Simulation summary

Task: estimate the MACE-MPA-0 (machine-learned potential) result for AgCo [P-6m2, No. 187].
Answer: C44 34.65 GPa, Hill-averaged Poisson ratio 0.343, v_L (polycrystal) 4.583 km/s, transverse wave speed c_T in a polycrystalline solid 2.240 km/s and Debye temperature from elastic constants 305.7 K

Q: What does PET-OMat-S (machine-learned potential) give for RuBi2FeO6 [R3, No. 146]?
A: The C44 is 36.33 GPa, the Hill-averaged Poisson ratio is 0.357, the v_L (polycrystal) is 4.190 km/s, the transverse wave speed c_T in a polycrystalline solid is 1.978 km/s and the Debye temperature from elastic constants is 280.1 K.

Q: What does PET-OMat-S (machine-learned potential) give for VSiC2 [P6_3mc, No. 186]?
A: The C44 is 54.28 GPa, the Hill-averaged Poisson ratio is 0.308, the v_L (polycrystal) is 8.932 km/s, the transverse wave speed c_T in a polycrystalline solid is 4.707 km/s and the Debye temperature from elastic constants is 703.0 K.

Q: What does SevenNet-l3i5 (machine-learned potential) give for LaZnSbO [P4/nmm, No. 129]?
A: The C44 is 12.36 GPa, the Hill-averaged Poisson ratio is 0.368, the v_L (polycrystal) is 3.514 km/s, the transverse wave speed c_T in a polycrystalline solid is 1.605 km/s and the Debye temperature from elastic constants is 192.7 K.

When NiO (Fm-3m) is measured, the C44 is 105 GPa (298 K, ultrasonic), the Poisson's ratio is 0.28 (single crystal, 298 K), the longitudinal speed of sound is 6.58 km/s (298 K), the transverse speed of sound is 3.65 km/s (298 K) and the Debye temperature is 595 K (NaCl-type, T -> 0 K).
Q: What does GGA-PBEsol give for NiO (nickel oxide) [Fm-3m, No. 225] (remark: doubtful)?
A: The C44 is 38.69 GPa, the Hill-averaged Poisson ratio is 0.399, the v_L (polycrystal) is 6.486 km/s, the transverse wave speed c_T in a polycrystalline solid is 2.658 km/s and the Debye temperature from elastic constants is 437.3 K.

Task: estimate the Stillinger-Weber (force field) result for Cd3Hg3SSe5 [P3m1, No. 156].
Answer: C44 22.97 GPa, Hill-averaged Poisson ratio 0.296, v_L (polycrystal) 3.579 km/s, transverse wave speed c_T in a polycrystalline solid 1.928 km/s and Debye temperature from elastic constants 212.5 K

Task: estimate the PET-OMAD-S (machine-learned potential) result for Cd3Be3S4Se2 [P3m1, No. 156].
Answer: C44 20.58 GPa

Q: What does SevenNet-l3i5 (machine-learned potential) give for GaSc3O6 [R-3, No. 148]?
A: The C44 is 60.32 GPa, the Hill-averaged Poisson ratio is 0.287, the v_L (polycrystal) is 7.531 km/s, the transverse wave speed c_T in a polycrystalline solid is 4.119 km/s and the Debye temperature from elastic constants is 597.3 K.

Experiment gives LaS (Fm-3m) a Debye temperature of 276 K (NaCl type, calorimetric, from specific heat at helium temperatures).
Q: What does WC give for NaCl-type lanthanum monosulfide?
A: The C44 is 22.68 GPa, the Hill-averaged Poisson ratio is 0.296, the v_L (polycrystal) is 5.054 km/s, the transverse wave speed c_T in a polycrystalline solid is 2.720 km/s and the Debye temperature from elastic constants is 311.0 K.

Task: estimate the MACE-MPA-0 (machine-learned potential) result for ordered Si0.5Ge0.5 [R-3m, No. 166].
Answer: C44 41.06 GPa

Task: estimate the MACE-MPA-0 (machine-learned potential) result for Y4Sb2O [I4/mmm].
Answer: C44 20.43 GPa

Q: What does MACE-MPA-0 (machine-learned potential) give for Ba2SbNbO6 [P4/mmm, No. 123]?
A: The C44 is 43.99 GPa, the Hill-averaged Poisson ratio is 0.276, the v_L (polycrystal) is 5.349 km/s, the transverse wave speed c_T in a polycrystalline solid is 2.975 km/s and the Debye temperature from elastic constants is 395.2 K.

Task: estimate the PET-OMat-S+D3(BJ) (machine-learned potential) result for Al2SeS [R3m].
Answer: C44 9.49 GPa and Hill-averaged Poisson ratio 0.248

Task: estimate the PET-OMat-S (machine-learned potential) result for KMgSb [P4/nmm, No. 129] (on the lattice of KMgBi).
Answer: C44 11.51 GPa, Hill-averaged Poisson ratio 0.190, v_L (polycrystal) 3.294 km/s, transverse wave speed c_T in a polycrystalline solid 2.039 km/s and Debye temperature from elastic constants 205.1 K

Task: estimate the PET-OMat-S (machine-learned potential) result for Ti6FeTeS [P-6, No. 174].
Answer: C44 63.86 GPa, Hill-averaged Poisson ratio 0.315, v_L (polycrystal) 5.866 km/s, transverse wave speed c_T in a polycrystalline solid 3.049 km/s and Debye temperature from elastic constants 403.5 K

Task: estimate the PET-OMat-S+D3(BJ) (machine-learned potential) result for ordered GaTe0.125Se0.875 [P3m1, No. 156].
Answer: C44 9.00 GPa